MnV3(PO4)4 in Pm / r²SCAN / volume 11.5 Å^3/atom
indium monotelluride in C2/m / r2SCAN+rVV10 / volume 35.5 Å^3/atom [experiment: InTe (Fm-3m): volume 29.22 Å³/atom (diffraction)]
Ca<sub>2</sub>GeBr<sub>6</sub> in P-31m / r2SCAN+rVV10 / volume 31.2 Å^3/atom
Nb<sub>3</sub>SiB in P4/mbm, randomly mixed alloy / r²SCAN / volume 14.3 Å^3/atom
cubic zirconia in Fm-3m / r²SCAN / volume 11.0 Å^3/atom [experiment: volume 10.99 Å³/atom (diffraction)]
CuGa<sub>0.75</sub>Al<sub>0.25</sub>Se<sub>2</sub> in I-42d, randomly mixed alloy / r²SCAN / volume 21.8 Å^3/atom
Lu<sub>2</sub>Cr<sub>2</sub>C<sub>3</sub> in C2/m / r²SCAN / volume 12.7 Å^3/atom
Sr2MnO3Cl in P4/nmm / r2SCAN+U / volume 15.8 Å^3/atom [experiment: volume 15.60 Å³/atom (diffraction)]